DFT results

Calculations on SrCuO2 (Cmcm, #63) with r2SCAN yield a computed least direct gap of 1.14 eV. Experiment gives it a band gap of 1.42 eV (single crystal, 300 K, polarized absorption).
Calculations on CaMnO3 (calcium manganate) (Pnma, #62) with r²SCAN+U yield a volume of 10.3 Å³/atom.